B3PW91 predicts that GaAlSTeSe (space group P1) has a calculated minimum direct band gap of 3.172 eV and a median ħω of optical transitions of 6.403 eV.
r2SCAN gives rhombohedral lanthanum gallate (+3.6% shear strain between [0001] and [1-100]) a calculated minimum direct band gap of 4.479 eV. Experimentally, unstrained LaGaO3 (Pnma) has a band gap of 4.4 eV.
HSE06 predicts that Hf3Sn2O10 (space group R-3m) has a calculated minimum direct band gap of 4.554 eV.
GW (G0W0 from r²SCAN) gives rhombohedral La2PbI2 (space group R-3m) (+1% biaxial strain in the (001) plane, other dimensions held) a calculated minimum direct band gap of 0.997 eV and a median ħω of optical transitions of 2.650 eV.
r²SCAN0 gives trigonal sulphur (space group P3_221) a calculated minimum direct band gap of 4.372 eV.
PBEsol gives monoclinic BaAg2GeS3Se (space group P2_1) (-1% biaxial strain in the (100) plane) a calculated minimum direct band gap of 0.380 eV.
r²SCAN+D3(BJ)-ATM gives tetragonal Zr4N2O5 (space group I4cm) a calculated minimum direct band gap of 2.905 eV.
HSE06 gives Cs3SeO4F (space group I4/mcm) a calculated minimum direct band gap of 6.169 eV.
revPBE0 gives monoclinic ordered Zn0.375Cd0.625S (space group Pm) a calculated minimum direct band gap of 3.188 eV.
r2SCAN gives RbLaS2 (space group R-3m) a calculated minimum direct band gap of 3.221 eV.
r²SCAN+rVV10 predicts that triclinic C16H12N2O8PtS4 (space group P-1) has a calculated minimum direct band gap of 1.314 eV.
AM05 predicts that tetragonal NiZnC4N4 (space group P4_2/mcm) has a calculated minimum direct band gap of 3.115 eV.
HSEsol predicts that K2BaSiSe4 (space group I-42m) has a calculated minimum direct band gap of 3.301 eV.
HSE06 predicts that Cd2Zn2SSe3 (space group P3m1) has a calculated minimum direct band gap of 1.967 eV.
HSE06@PBE predicts that tetragonal ordered Ge0.125Si0.875 (space group I-42m) has a calculated minimum direct band gap of 1.226 eV.
HSE06 predicts that CuAlSiTe4 (space group I-4) (-1% biaxial strain in the (001) plane) has a calculated minimum direct band gap of 2.195 eV.